{"formula": "NiHfSi", "sg": "F-43m", "case": "under an applied pressure of 16 GPa", "xc": "PBE", "lattice parameter a [Å]": 5.619, "ρ [g/cm³]": 9.930, "average nearest-neighbour interatomic distance [Å]": 2.433, "shortest Ni–neighbor distance in the first coordination shell [Å]": 2.433, "longest Ni–neighbour distance in the first coordination sphere [Å]": 2.433, "relative change in volume ΔV/V_0 [%]": -8.252}
{"formula": "CsCl-type ZnLa", "case": "under biaxial strain of -1% in the (111) plane", "xc": "PBE", "lattice parameter a [Å]": 3.743, "ρ [g/cm³]": 6.467, "average nearest-neighbour interatomic distance [Å]": 3.231, "shortest Zn–neighbor distance in the first coordination shell [Å]": 3.231, "longest Zn–neighbour distance in the first coordination sphere [Å]": 3.275, "strain along the (111) plane normal [%]": 0.535, "measured": "unstrained ZnLa (Pm-3m): a = 3.76 Å (diffraction)"}
{"formula": "Ni6Pt2GeSi7", "sg": "Pm", "xc": "PBE", "lattice parameter a [Å]": 5.319, "unit-cell parameter b [Å]": 3.433, "c-axis lattice parameter [Å]": 11.59, "ρ [g/cm³]": 7.938, "average nearest-neighbour interatomic distance [Å]": 2.327, "lattice parameter β (conventional cell) [deg]": 90.28}
{"formula": "Ru4NbTa3", "sg": "I4/mmm", "case": "under an applied pressure of 12 GPa", "xc": "PBE", "lattice parameter a [Å]": 4.273, "c-axis lattice parameter [Å]": 13.44, "ρ [g/cm³]": 14.07, "average nearest-neighbour interatomic distance [Å]": 2.691, "shortest Ru–neighbor distance in the first coordination shell [Å]": 2.665, "longest Ru–neighbour distance in the first coordination sphere [Å]": 3.191}